Simulation summary

MgZnSe2 (space group R3m, No. 160) was studied in DFT (LDA), where its lowest optical phonon at the zone centre (negative if imaginary) equals 50.24 cm⁻¹ and its mean electronic relative permittivity equals 6.058.

Within PBEsol+D3(BJ), Hg2SSe (space group P3m1, No. 156) ((0001) in-plane biaxial strain of -3.6%, no out-of-plane cell relaxation) (remark: without LO-TO splitting) is found to have a highest zone-center phonon of 305 cm-1.

Within DFT (PBE), CuPdNiZn (space group F-43m) is found to have a formation energy of -0.22 eV/atom.

marcasite-type RuAs2 (space group Pnnm, No. 58) (uniaxially strained by -1.5% along [010]) was studied in DFT (PBEsol), where its hole mass (harmonic mean over directions) equals 0.192 m_e, its energy relative to the unstrained cell equals 4.426 meV/atom and its uniaxial stress, positive in tension equals -5.644 GPa.

ScSbSe2Te (space group R3m) (+1.6% biaxial strain in the (0001) plane, other dimensions held) was studied in PBE+D3(BJ), where its energy relative to the unstrained cell equals 3.958 meV/atom and its mean in-plane stress, positive in tension equals 1.559 GPa.

Na2LaLuS4 (space group C2/m) was studied in DFT (PBE), where its formation energy equals -1.84 eV/atom.

C3Si (space group P-4m2, No. 115) ((001) biaxial strain, ε = -1%) was studied in rSCAN, where its volume equals 7.8 Å³/atom.

Within DFT (PBEsol), KLiTa2O6 (space group R3, No. 146) (uniaxially strained by +3% along [0001]) is found to have an electron effective mass of 0.73 m_e.

W2FeB2 (space group P4/mbm, No. 127) was studied in DFT (PBE), where its largest spin moment on one atom equals 1.610 μB.

Within DFT (PBEsol), Ti3Ta2Al11 (space group P4mm, No. 99) is found to have a lattice constant a of 3.888 Å, a lattice constant c of 16.54 Å, a density of 5.329 g/cm³, a mean distance to the nearest neighbour of 2.750 Å, a shortest distance from Al to its first shell of neighbours of 2.749 Å and a longest distance from Al to its first shell of neighbours of 2.890 Å.

Li2ScSbS4 (space group C2/m, No. 12) was studied in DFT (LDA), where its electron effective mass equals 0.85 m_e.

TiO2 (space group P3121) (+1% uniaxial strain along [0001]) was studied in WC, where its volume equals 19.5 Å³/atom. In the lab, unstrained TiO2 (P42/mnm) shows a volume of 10.41 Å³/atom (diffraction).